Simulation summary

Formula, Symmetry, System, lab value, Method, Remark, Result
monoclinic ZnSnAsP, "Cc, #9", -, -, GGA-PBEsol, -, ΔEf -0.2 eV per atom
CdO, F-43m, "neutral Cd vacancy, 32-atom cell", -, r²SCAN, -, net spin magnetization integrated over the cell 2 μ_B; highest spin magnetic moment among all atomic sites 0.292 μ_B
orthorhombic Y₂Sc₂In₃N₇ (yttrium scandium indium nitride), "Imm2, #44", "substitutional carbon on the nitrogen site (site 1 of 7), C doping level: 14.3%", -, GGA-PBEsol, doubtful, computed width of the largest electronic gap close to EF 0.356 eV
A15 tungsten, -, -, "a = 5.04 Å (β, cubic), density 19 g/cm³ (β (A15))", GGA-PBEsol, -, lattice constant a 5.032 Å; mass density 19.16 g/cc; average nearest-neighbor distance ⟨dNN⟩ 2.590 Å; minimum interatomic distance 2.516 Å
K4AgAuBi2, C2/m, -, -, r²SCAN, doubtful: it includes the strain energy of another functional's geometry, energy relative to the composition-weighted average of K₂AgBi and K₂AuBi in their Cmcm forms -0.647 meV per atom
3R-molybdenum disulphide, "R3m, #160", "sheet, layer number N = 1", -, rSCAN, -, me* 0.44 mₑ
tetragonal CsLiCl₂ (cesium lithium chloride), "P4/nmm, #129", -, -, revPBE+D3(BJ), -, ΔEf -2.1 eV per atom
trigonal TiSTe, "P3m1, #156", -, -, PBE+D3(BJ), -, lattice constant a 3.515 Å; length of lattice vector c 6.107 Å; mass density 5.272 g/cc; average nearest-neighbor distance ⟨dNN⟩ 2.521 Å; mean interatomic distance between tellurium and its 3 nearest neighbouring atoms 2.778 Å
monoclinic InAl₄Sb₅ (indium aluminum antimonide), "Cm, #8", -, -, LDA, -, computed band gap 0.9 eV
stishovite (SiO2), P42/mnm, "(001) surface, 12.1 Å film", SiO2 (amorphous): electron affinity 0.9 eV (298 K), HSE06, -, conduction band minimum below the vacuum level 3.4 eV
rhombohedral antimony, -, "(0001) slab, 14.7 Å thick film", -, GGA-PBE, -, mean density of states in a window of roughly ±0.2 eV centred on EF 0.120 states/eV per atom
alpha-germanium selenide, -, -, "band gap 1.0 eV (single crystal, optical absorption)", HSE06@PBE, -, computed band gap 1.2 eV
orthorhombic IrMoO₅ (iridium molybdenum oxide), "Amm2, #38", "(010) slab, 9.9 Å thick film", -, GGA-PBE, -, mean density of states in a window of roughly ±0.2 eV centred on EF 0.313 states/eV per atom
trigonal lanthanum oxyselenide (La₂O₂Se), "P-3m1, #164", -, -, GGA-PBEsol, -, computed width of the largest electronic gap close to EF 2.343 eV; computed E_gap (HOMO-LUMO) 2.343 eV
Na2La2Sb2O, Imm2, -, -, GGA-PBE, -, volume 27 Å^3/atom
cubic calcium hexaboride (CaB₆), "Pm-3m, #221", "(110) slab, 14.7 Å thick film", CaB6 (Pm-3m): work function 2.86 eV (thermionic emitter), r²SCAN, -, vacuum work function 5.2 eV
Si2AsP, Cm, "sheet, 1 layer", -, HSE06@PBE, -, computed smallest valence-to-conduction band gap at the same k-point 2.469 eV
corundum-type In2O3, R-3c, "(0001) surface, 9.8 Å film", "bulk In2O3 (corundum (α), R-3c): optical gap 3.7 eV", HSE06@PBE, -, computed band gap 2.6 eV
monoclinic ZrTi₃O₈ (zirconium titanium oxide), "Pm, #6", "neutral vacancy on the oxygen sublattice (site 8 of 8), cell size N_atoms = 24", -, r²SCAN, -, mean outward relaxation of the nearest neighbours around the defect 0.012 Å; greatest distance moved by any host atom 0.208 Å
monoclinic InBGa₄Al₆Sb₁₂, "Cm, #8", -, -, GGA-PBEsol, -, mh* (harmonic average over directions) 0.116 mₑ; energy relative to the composition-weighted average of InGa₂Al₃Sb₆ and BGa₂Al₃Sb₆ in their Cm forms 3.126 meV per atom
As₄Se₃S₃, -, sheet, -, GGA-PBEsol, doubtful: it includes the strain energy of another functional's geometry, mixing enthalpy ΔH_mix with respect to As₂Se₃ and As₂S₃ in the same 2D structure 2.262 meV per atom
rutile GeO2, P42/mnm, "(100) surface, 6.6 Å film", -, GGA-PBEsol, -, conduction band minimum below the vacuum level 6.1 eV
tetragonal NaAlGe (sodium aluminum germanide), "P4/nmm, #129", "(100) slab, 6.3 Å thick film", -, GGA-PBE, -, surface energy per unit area 0.6 J/m2
orthorhombic Pd-Ag-Cu-Sn compound Pd₃Ag₂CuSn₂, "Pmm2, #25", -, -, PET-OMAD-S (machine-learned potential), -, bulk modulus K 135 GPa
Hf2ZrPtS8, P-1, -, -, LDA, -, computed band gap 0.3 eV
rhombohedral InGaO₃ (indium gallium oxide), "R3c, #161", -, -, LDA, doubtful: it includes the strain energy of another functional's geometry, energy relative to the composition-weighted average of In₂O₃ and Ga₂O₃ in their R-3c forms 16.42 meV per atom
monoclinic calcium carbide-II, -, "(010) slab, 8.2 Å thick film", -, PBE0@PBE, -, conduction band minimum below the vacuum level 2.4 eV
monoclinic InGaTe₂ (indium gallium telluride), "Pm, #6", -, -, PBE+D3(BJ), -, average interlayer spacing 8.470 Å
trigonal Sn₃SSeTe, "P3m1, #156", "neutral selenium self-interstitial, relative to the pure elements, supercell of 24 atoms", -, PET-OMat-S (machine-learned potential), -, ΔEf 1.7 eV
MoW3S12, P4, -, -, rev-vdW-DF2, -, volume 24 Å^3/atom
trigonal InGaN₂ (indium gallium nitride), "P3m1, #156", "substitutional zinc on the indium site, on 1 of 9 sublattice sites", -, GGA-PBE, -, substitutional energy 0.9 eV
FePtSi2, P21, "(001) surface, 9.3 Å film", -, GGA-PBEsol, doubtful, average nearest-neighbor distance ⟨dNN⟩ 2.315 Å; film thickness (nucleus to nucleus) 8.202 Å; minimum interatomic distance 2.245 Å